Calculations on rhombohedral RbNa2Ag3P2 (R-3m, no. 166) with PBEsol+D3(BJ) yield a calculated band-gap energy of 0.36 eV.
With OFR2, we obtain for hexagonal Ca2PdCuP2 (P-6m2, no. 187) (-1% biaxial strain in the (0001) plane) a calculated band-gap energy of 0.00 eV.
Calculations on rhombohedral Sb4SSeTe4 (R3m, no. 160) with HSE06 yield a calculated band-gap energy of 0.22 eV.
With HSE06, we obtain for Cr3Ge (Fm-3m) a calculated band-gap energy of 0.00 eV. When Cr3Ge (A15, Pm-3n) is measured, the band gap is 0 eV (a metal, no gap).
Calculations on rhombohedral MgAl2Se4 (R-3m, no. 166) with evGW@r²SCAN yield a calculated band-gap energy of 3.13 eV.
With TASK, we obtain for trigonal LaHBrI (P3m1, no. 156) a calculated band-gap energy of 4.35 eV.
Calculations on CrB-type vanadium monoboride (Cmcm, no. 63) with PBEsol+DMFT yield a calculated band-gap energy of 0.00 eV. As measured, it has a band gap of 0 eV (metallic, no gap).
Calculations on 1T-tin diselenide (P-3m1, no. 164) with r²SCAN+D3(BJ) yield a calculated band-gap energy of 0.92 eV. When it is measured, the band gap is 1.2 eV (300 K, optical absorption).
Calculations on LaPtSnSi (Cmcm) (on the lattice of LaPtGeSi) with PBEsol yield a calculated band-gap energy of 0.00 eV.
With HSE06, we obtain for rhombohedral Cd3Zn5Te8 (R3m, no. 160) a calculated band-gap energy of 1.67 eV.
With evGW0@r²SCAN, we obtain for hexagonal rubidium hexafluoromanganate(IV) (P6_3mc, no. 186) (spins alternating (0001) planes) a calculated band-gap energy of 8.08 eV.
Calculations on monoclinic tantalum pentoxide (C2/m, no. 12) (+4.5% shear strain between [001] and [010]) with B3LYP yield a calculated band-gap energy of 5.01 eV. In the lab, unstrained Ta2O5 (phase not stated) shows a band gap of 4.2 eV (300 K).
Calculations on rhombohedral ZnGaAsS (R3m, no. 160) (+1.6% biaxial strain in the (0001) plane) with HSE06 yield a calculated band-gap energy of 1.77 eV.
With rSCAN, we obtain for orthorhombic Mo3PtB4 (Pmmm, no. 47) a calculated band-gap energy of 0.00 eV.
Calculations on tetragonal W2MnPd9 (P4/mmm, no. 123) with PBEsol yield a calculated band-gap energy of 0.00 eV.
Calculations on hexagonal Bi2Si3O9 (P6_3/m, no. 176) (at 4 GPa) with r2SCAN yield a calculated band-gap energy of 4.18 eV.